DFT results

1. orthorhombic RhW in Pmma: r²SCAN computed VBM–CBM gap 0.00 eV [measured: RhW (phase not stated): band gap 0 eV (a metal, no gap)]
2. Li2MgGeS4 in I-4: r2SCAN, averaged at 300 K, over all directions average effective mass of holes 2.17 m_0
3. monoclinic AlCdMgLiS4 in Pc: r2SCAN+rVV10 modulus of elasticity in shear 21 GPa, Young's modulus (Y) 55 GPa
4. BaMgAl4CSe6 in F-43m: r²SCAN ρ_calc 4.25 g cm⁻³, energy above the convex hull of competing phases 23 meV/atom, cohesive energy 4.35 eV atom⁻¹
5. tetragonal AuPdCa2 in P4/mmm: r²SCAN ΔH_f -0.75 eV atom⁻¹
6. Na16Hg3Te8 in P4/mmm: r2SCAN+rVV10 ρ_calc 4.15 g cm⁻³, cohesive energy 2.44 eV atom⁻¹
7. tetragonal Fe2CaP2 in I4/mmm: GGA-PBEsol V/N 13.8 Å^3/atom [measured: volume 14.84 Å³/atom (diffraction)]
8. tetragonal TbCsTeCl2 in P4/mbm: r2SCAN+rVV10 electron DOS mass 1.14 m_0, density of states effective mass of holes m_dh 1.15 m_0, minimum CB to CB+1 separation ΔE_min around the CBM 0.00 eV, effective electron mass m_n* in the direction of lowest mass 0.25 m_0, heaviest principal electron mass 0.85 m_0, energy separation between the CBM and the opposite-spin conduction band edge 0.00 eV
9. tetragonal Fe2Pb8O11 in P4/nnc: r²SCAN V/N 20.1 Å^3/atom
10. (112)-oriented tetragonal Al2Ni4FeTi surface in P4/mmm: r²SCAN surface energy 1.95 J/m²
11. ThCr2Si2-type Ir2LuSi2: r²SCAN ΔH_f -1.12 eV atom⁻¹
12. orthorhombic Sn2InTe2I in Cmcm: r2SCAN+rVV10 modulus of elasticity in shear 13 GPa, Young's modulus (Y) 33 GPa